Calculated properties

crystal, space group, case, functional, remark, result, experiment
NbO7Sr2Ta, Cm, -, HSE06, -, calculated minimum direct band gap 5.999 eV, -
alpha-PbO2-type germania, Pbcn, -, r²SCAN+D3(BJ)-ATM, -, V/N 9.1 Å^3/atom, GeO2 (P42/mnm): volume 9.22 Å³/atom (diffraction)
Al2InP2Sb, P3m1, +1.2% equibiaxial strain in (0001), vdW-DF2, -, "near-Fermi-level density of states (DOS, window half-width ≈ 0.2 eV) 0.090 states/eV per atom; total energy per atom referenced to zero strain 2.369 meV/atom; mean in-plane stress (negative in compression) 1.204 GPa", -
In2S5Sn, P1, -, GGA-PBEsol, -, ε_s 10.4, -
As2MgNa2Zn, P-4m2, -, GAM, without LO-TO splitting, highest-frequency Γ mode without LO–TO splitting 261 cm^-1, -
CuBiOTe, P4/nmm, "+1.5% uniaxial strain along [100], other dimensions held", v2-sregTM, -, "near-Fermi-level density of states (DOS, window half-width ≈ 0.2 eV) 0.087 states/eV per atom", -
Be4SSe3, Amm2, -, HSE06, -, calculated minimum direct band gap 4.225 eV, -
B2GaInN4, Amm2, +3.6% [010] uniaxial strain, PET-OMat-S+D3(BJ) (machine-learned potential), -, V/N 9.5 Å^3/atom, -